According to PBEsol, ZnSc2Zr [P4/mmm, No. 123] has a DOS within ~0.2 eV of EF of 1.057 states/eV per atom, an average Fermi velocity of 2.254 10⁵ m/s, a VRH shear modulus G of 42.90 GPa, a polycrystalline Young's modulus (Hill) of 108.8 GPa, a second-order elastic constant C11 of 130.8 GPa and a second-order elastic constant C12 of 41.22 GPa. At the PBEsol level, Hf2MoRu [P4/mmm, No. 123] shows a DOS within ~0.2 eV of EF of 0.810 states/eV per atom, an average Fermi velocity of 5.108 10⁵ m/s, a VRH shear modulus G of 83.62 GPa, a polycrystalline Young's modulus (Hill) of 219.1 GPa, a second-order elastic constant C11 of 312.9 GPa and a second-order elastic constant C12 of 146.6 GPa. At the HSE06 level, CaLa2SnN [P4/mmm, No. 123] shows an incompressibility of 71 GPa. According to HSE12s, L10 FePt [P4/mmm, No. 123] (+2% uniaxial strain along [100]) has a volume per atom of 14.9 Å^3/atom. In experiments on unstrained FePt (P4/mmm), the volume is 13.80 Å³/atom (diffraction). According to N12, ScPt2Zn3 [P6/mmm] (-0.5% biaxial strain in the (0001) plane) has a volume per atom of 15.9 Å^3/atom. At the PBEsol level, V2TiSiC4 [P3m1, No. 156] shows a ΔHf of 0.02 eV per atom. At the HSE06 level, Sr2IrH5 [I4mm, No. 107] shows a ΔHf of -0.69 eV per atom. At the r²SCAN level, TiPtCu [P4/nmm, No. 129] shows a ΔHf of -0.63 eV per atom.